GGA-PBEsol gives chalcopyrite copper aluminum diselenide (under biaxial strain of +1.5% in the (001) plane) a volume of 21.6 Å³ per atom. In experiments on unstrained CuAlSe2 (I-42d), the volume is 21.54 Å³/atom (diffraction).

PET-MAD-S 1.6 (machine-learned potential) predicts that MgSrCl<sub>4</sub> (space group R-3m) has a volume of 24.8 Å³ per atom.

PET-OMat-S (machine-learned potential) predicts that Sn<sub>3</sub>Si<sub>5</sub> (space group Cm) (8 GPa) has a volume of 22.9 Å³ per atom.

EAM (force field) gives NiCoFe<sub>2</sub> (space group Fm-3m) a volume of 11.5 Å³ per atom.